Computed values

At the PBEsol+D3(BJ) level, γ-P3N5 (under biaxial strain of -2.4% in the (001) plane) shows an E_strain of 19.53 meV atom⁻¹ and a mean in-plane normal stress in the tension-positive convention of -15.07 GPa.

In the lab, unstrained AgCrS2 (R3m) shows a = 3.488, c = 20.414 Å (4 K, diffraction). According to DFT-PBEsol, AgCrS2 (R3m) (under biaxial strain of -1% in the (0001) plane) has an a-axis length of 3.441 Å, a cell length c of 20.16 Å, a mass per unit volume of 5.399 g cm⁻³, an average nearest-neighbor distance ⟨d_NN⟩ of 2.368 Å, a shortest Cr nearest-neighbour distance of 2.345 Å and a longest Cr bond length in the first coordination shell of 2.397 Å.

According to B3PW91, cubic BaCl2 (under uniaxial strain of +1% in the [001] direction) has a calculated VBM–CBM gap of 7.26 eV.

Experiment gives LiIrAl2 (Fm-3m) a volume of 13.54 Å³/atom (diffraction). According to DFT-PBEsol, LiIrAl2 (Fm-3m) has an average volume per atom of 13.5 Å^3/atom.

According to DFT-PBE, Ta2Nb3C2N3 (Amm2) (under biaxial strain of -1% in the (001) plane) has an average volume per atom of 11.0 Å^3/atom.

At the rev-vdW-DF2 level, a 2D sheet of SnGeS2 (-1.5% in-plane uniaxial strain perpendicular to the shortest lattice vector) shows a transverse in-plane strain ε_trans of 0.673 %.

At the DFT (LDA) level, TiP (P-6m2) shows a total magnetic moment per atom of 0.20 μB/atom.

At the MACE-MPA-0 (machine-learned potential) level, CaMg3H8 (Immm) (under 1.5 GPa pressure) shows an average volume per atom of 10.9 Å^3/atom.

At the DFT (LDA) level, Sn5S8Se2 (P3m1) shows a directional harmonic mean hole mass ⟨1/m_h*⟩⁻¹ of 0.560 m_e.

According to DFT-PBEsol, VNbMo2O10 (P4mm) has a density of states within about 0.4 eV of the Fermi energy of 0.264 states/eV per atom, an electron spin polarization in an energy window around E_F of -4.35 % and a max. atomic spin moment m_s of 0.482 μB.

At the DFT-PBE level, HfWTe8 (P422) shows an average volume per atom of 30.6 Å^3/atom.

At the DFT-PBEsol level, Ta2N2PBr (Pc) shows a density of states within about 0.4 eV of the Fermi energy of 0.383 states/eV per atom.

At the DFT-PBE level, MgZnO2 (P3m1) (-0.8% uniaxial strain along [0001]) (remark: without LO-TO splitting) shows an ω_max(Γ) of 517 cm⁻¹.

At the DFT-PBEsol level, Ca3AsPO8 (R3m) shows an a-axis length of 5.370 Å, a cell length c of 18.70 Å, a mass per unit volume of 3.778 g cm⁻³, an average nearest-neighbor distance ⟨d_NN⟩ of 1.776 Å, a shortest O nearest-neighbour distance of 1.541 Å and a longest O bond length in the first coordination shell of 1.702 Å.

As measured, unstrained BiBr3 (C2/m) has a volume of 36.37 Å³/atom (diffraction). According to PET-OMat-S+D3(BJ) (machine-learned potential), BiBr3 (P6322) (under biaxial strain of -4.5% in the (0001) plane) has an average volume per atom of 32.2 Å^3/atom.

According to WC, TiWRu2 (P4/mmm) has a density of states within about 0.2 eV of the Fermi energy of 0.695 states/eV per atom and an average Fermi velocity of 4.714 10⁵ m/s.